Computed values

We ran LDA on an atomically thin sheet of rhombohedral TiPS3 in R-3 (3-layer-thick film) (remark: doubtful) and found that its work function is 4.4 eV.

When bulk Sb2S3 (orthorhombic stibnite, Pnma) is measured, the band gap is 1.7 eV (single crystal, optical absorption). When a sheet of Sb2S3 in Pnma (1 layer) is calculated with PBE+D3(BJ), the calculated band gap is 1.2 eV.